Calculated properties

When tetragonal Y$_{4}$Ga$_{2}$N (I4/mmm, no. 139) is calculated with r2SCAN meta-GGA, the shear modulus is 42 GPa and the elastic modulus is 107 GPa. We ran r2SCAN meta-GGA on orthorhombic TiRu$_{7}$O$_{16}$ (Immm, no. 71) and found that its shear modulus is 106 GPa and its elastic modulus is 279 GPa. We ran r2SCAN meta-GGA on spinel MgIn$_{2}$S$_{4}$ and found that its shear modulus is 28 GPa and its elastic modulus is 73 GPa. We ran r2SCAN+U on orthorhombic Nb$_{2}$V$_{4}$O$_{9}$ (Pbcn, no. 60) and found that its shear modulus is 70 GPa and its elastic modulus is 183 GPa. We ran r2SCAN meta-GGA on orthorhombic TiMo$_{3}$N$_{4}$ (Fmm2, no. 42) and found that its shear modulus is 225 GPa and its elastic modulus is 558 GPa. When monoclinic Ho$_{6}$ReO$_{12}$ (P2$_{1}$/c, no. 14) is calculated with r2SCAN meta-GGA, the shear modulus is 69 GPa and the elastic modulus is 180 GPa. We ran r2SCAN+rVV10 on NbON (Pbca) and found that its shear modulus is 130 GPa and its elastic modulus is 339 GPa. We ran DFT (PBEsol) on rhombohedral Sc$_{3}$BN (R$\bar{3}$m, no. 166) and found that its shear modulus is 63 GPa and its elastic modulus is 159 GPa. When NaFe3(SO4)2(OH)6 (C2) is calculated with r2SCAN+U, the shear modulus is 40 GPa and the elastic modulus is 99 GPa. When tetragonal Li$_{2}$CdZnBi$_{2}$ (P$\bar{4}$m2, no. 115) is calculated with r2SCAN+rVV10, the shear modulus is 22 GPa and the elastic modulus is 56 GPa. We ran r2SCAN meta-GGA on hexagonal ordered Hf$_{0.75}$Ti$_{0.25}$ (P$\bar{6}$m2, no. 187) and found that its shear modulus is 67 GPa and its elastic modulus is 165 GPa. We ran r2SCAN meta-GGA on tetragonal LiTa$_{8}$W$_{4}$N$_{16}$ (P4/mmm, no. 123) and found that its shear modulus is 189 GPa and its elastic modulus is 475 GPa. When rhombohedral Ti$_{7}$Si$_{4}$N$_{13}$ (R$\bar{3}$m, no. 166) is calculated with r2SCAN meta-GGA, the shear modulus is 95 GPa and the elastic modulus is 225 GPa. We ran r2SCAN meta-GGA on orthorhombic MgHf$_{2}$N$_{3}$ (Pnma, no. 62) and found that its shear modulus is 183 GPa and its elastic modulus is 439 GPa. We ran r2SCAN meta-GGA on ZrSiO4 (I41/amd) and found that its shear modulus is 106 GPa and its elastic modulus is 276 GPa. Experiment gives it a shear modulus of 109.3 GPa (single crystal, 295 K, Voigt-Reuss-Hill average of measured adiabatic elastic constants) and a Young's modulus of 165 GPa (zircon, ceramic, 298 K). We ran r2SCAN meta-GGA on monoclinic PbNb$_{2}$O$_{6}$ (C2/c, no. 15) and found that its shear modulus is 53 GPa and its elastic modulus is 137 GPa. When PbNb2O6 (phase not stated) is measured, the Young's modulus is 29 GPa (ceramic, poled). When D022 TaPt$_{3}$ is calculated with r2SCAN meta-GGA, the shear modulus is 118 GPa and the elastic modulus is 311 GPa. We ran r2SCAN+U on orthorhombic Ti$_{2}$VO$_{4}$ (Fdd2, no. 43) and found that its shear modulus is 86 GPa and its elastic modulus is 221 GPa. We ran r2SCAN meta-GGA on hexagonal Cu$_{3}$Cd (P6$_{3}$/mmc, no. 194) and found that its shear modulus is 30 GPa and its elastic modulus is 84 GPa. When triclinic Zn$_{5}$O$_{8}$H$_{8}$Br$_{6}$ (P$\bar{1}$, no. 2) is calculated with r2SCAN+rVV10, the shear modulus is 11 GPa and the elastic modulus is 30 GPa. We ran r2SCAN meta-GGA on orthorhombic ReNiB (Pnma, no. 62) and found that its shear modulus is 136 GPa and its elastic modulus is 361 GPa. When monoclinic TaBi$_{7}$H$_{2}$ (C2/m, no. 12) is calculated with r2SCAN meta-GGA, the shear modulus is 13 GPa and the elastic modulus is 35 GPa. When rhombohedral LaThSc$_{2}$Sb$_{4}$ (R$\bar{3}$m, no. 166) is calculated with r2SCAN meta-GGA, the shear modulus is 38 GPa and the elastic modulus is 95 GPa. When orthorhombic SnAsP (Pbam, no. 55) is calculated with r2SCAN+rVV10, the shear modulus is 17 GPa and the elastic modulus is 43 GPa. We ran DFT (PBEsol) on hexagonal SrAg$_{4}$Au (P$\bar{6}$m2, no. 187) and found that its shear modulus is 31 GPa and its elastic modulus is 83 GPa. When cubic ordered RuGa$_{0.5}$Al$_{0.5}$ (Fm$\bar{3}$m, no. 225) is calculated with r2SCAN+rVV10, the shear modulus is 115 GPa and the elastic modulus is 296 GPa. When trigonal Mg$_{2}$VN$_{2}$ (P$\bar{3}$m1, no. 164) is calculated with r2SCAN meta-GGA, the shear modulus is 64 GPa and the elastic modulus is 159 GPa. When CrB4O6N (P63mc) is calculated with r2SCAN+U, the shear modulus is 184 GPa and the elastic modulus is 451 GPa. We ran r2SCAN meta-GGA on Li2TeO4 (P4122) and found that its shear modulus is 46 GPa and its elastic modulus is 115 GPa. We ran r2SCAN+rVV10 on orthorhombic InAs (Pbam, no. 55) and found that its shear modulus is 26 GPa and its elastic modulus is 68 GPa. In the lab, InAs (F-43m) shows a shear modulus of 28 GPa and a Young's modulus of 74 GPa. We ran r2SCAN meta-GGA on cubic Co$_{2}$Pt$_{3}$O$_{8}$ (P4$_{3}$32, no. 212) and found that its shear modulus is 47 GPa and its elastic modulus is 126 GPa. We ran r2SCAN meta-GGA on orthorhombic ordered W$_{0.25}$Mo$_{0.75}$Re (Pmm2, no. 25) and found that its shear modulus is 135 GPa and its elastic modulus is 358 GPa.